DFT results

At the r2SCAN+U level, Sr3Cr2O8 (space group C2/c) shows an enthalpy of formation of -2.67 eV/atom.
According to HSE, Ba2NiRhO6 (space group Fm-3m) has a V/N of 12.8 Å3/atom.
At the HSE level, Ca₉Si₃Sb₂ (space group P-3m1, No. 164) shows a calculated band-gap energy of 1.13 eV.
At the GGA-PBE level, Au₂Ca₂Cs (space group I4/mmm, No. 139) shows a net magnetic moment μ of 0.00 μB per atom.
According to PBE+D3, GaBH₄Cl₂ (space group P2₁/m, No. 11) has a net magnetic moment μ of 0.00 μB per atom.
According to GGA-PBEsol, RuBaO₄ (space group Pnma, No. 62) has a V/N of 15.9 Å3/atom.
According to PBE linear response, mean field, Ni₉H (space group I4/mmm, No. 139) (transition: Curie) has a linear-response mean-field estimate of the Curie point of 525 K.
At the r2SCAN+D3 level, MgF2·5H2O (space group Pbcn) shows a V/N of 8.2 Å3/atom.
At the GGA-PBEsol level, Li₇PH₄ (space group I4/mmm, No. 139) shows a Debye sound velocity of 6.06 km/s, a longitudinal sound velocity along the fastest direction of 9.00 km/s, a speed of the slowest acoustic mode in its slowest direction of 4.43 km/s, an acoustic impedance Z (polycrystal) of 9.9 MRayl and a Cahill's glass limit of the phonon thermal conductivity at 300 K of 1.64 W/mK.
According to HSE, AlInS₃ (space group R3m, No. 160) has a calculated minimum vertical gap between the valence and conduction bands of 2.81 eV.
According to r²SCAN, SnIr₃Zr₂ (space group R-3m, No. 166) has a V/N of 17.8 Å3/atom.
At the r²SCAN level, Na7NbSiSe8 (space group P21) shows a V/N of 26.2 Å3/atom.
At the G₀W₀@r2SCAN level, Si₃O₆N₂ (space group Fmm2, No. 42) shows a minimum direct gap from r²SCAN-based G₀W₀ of 10.23 eV and a lowest direct bandgap relative to the fundamental bandgap (one-shot GW from r2SCAN) of 0.00 eV.
According to r2SCAN+U, SrCoO2 (space group I-42d) has a density of 5.26 g/cm^3.
According to r2SCAN+rVV10, zirconium dichloride (ZrCl₂) (space group P-1, No. 2) has a density of 3.80 g/cm^3, an E_hull (compound itself excluded from the hull) of 77 meV per atom and a cohesive energy of 4.83 eV/atom.
According to r²SCAN, UScO₄ (space group Ibam, No. 72) has an enthalpy of formation of -3.67 eV/atom.
According to r²SCAN, PtSc (space group Pnma, No. 62) has a calculated band-gap energy of 0.00 eV. As measured, PtSc (CsCl type, Pm-3m) has a band gap of 0 eV (a metal, no gap).
At the HSE level, HoKO₂ (space group R-3m, No. 166) (remark: 4f levels left out) shows a calculated minimum vertical gap between the valence and conduction bands of 5.82 eV.
At the r2SCAN+rVV10 level, Pb₂NaCsSe₃ (space group P-1, No. 2) shows a V/N of 31.7 Å3/atom.
According to PBE0, potassium tetrafluoroiodate (KIF₄) (space group P2/c, No. 13) has an enthalpy of formation of -1.95 eV/atom.
According to GGA-PBE, lanthanum aluminum germanide (LaAlGe) (space group I4₁md, No. 109) has a V/N of 23.7 Å3/atom. Experimentally, LaAlGe (I41md) has a volume of 23.23 Å³/atom (diffraction).
According to r²SCAN, Au₇Sc₂₂Sm₄ (space group R-3, No. 148) (remark: 4f levels left out) has a calculated band-gap energy of 0.00 eV.
According to r²SCAN, ThNa₂TeO₆ (space group P2₁, No. 4) has a net magnetic moment μ of 0.00 μB per atom.
According to r²SCAN, Ta₂MnN₄ (space group Fd-3m, No. 227) has a density of 9.25 g/cm^3, an E_hull (compound itself excluded from the hull) of 39 meV per atom, a cohesive energy of 6.54 eV/atom and a total DOS at the Fermi energy of 0.03 per eV per atom.
According to r²SCAN, Mn₂CoRb₂S₄ (space group C222, No. 21) has a splitting (bipolar) of 0.00 eV.
According to r²SCAN, WNb (space group Pm-3m, No. 221) has a net magnetic moment μ of 0.00 μB per atom.
According to r²SCAN, Mg₂Li₂GeO₅ (space group P2₁, No. 4) has a density of 3.23 g/cm^3, an E_hull (compound itself excluded from the hull) of 40 meV per atom and a cohesive energy of 4.91 eV/atom.
At the r²SCAN level, β-potassium silanide shows a V/N of 15.8 Å3/atom. In the lab, it shows a volume of 16.26 Å³/atom (diffraction).
According to GGA-PBE, Th₂SbN₂ (space group Cmce, No. 64) has a calculated minimum vertical gap between the valence and conduction bands of 0.64 eV.
At the r²SCAN level, MnCsP (space group P4/nmm, No. 129) shows an enthalpy of formation of -0.66 eV/atom.
According to r2SCAN+rVV10, CoFeO₅P (space group C2/c, No. 15) has an enthalpy of formation of -1.95 eV/atom.
At the rev-vdW-DF2 level, GaLa₃I₄ (space group Immm, No. 71) shows an enthalpy of formation of -1.19 eV/atom.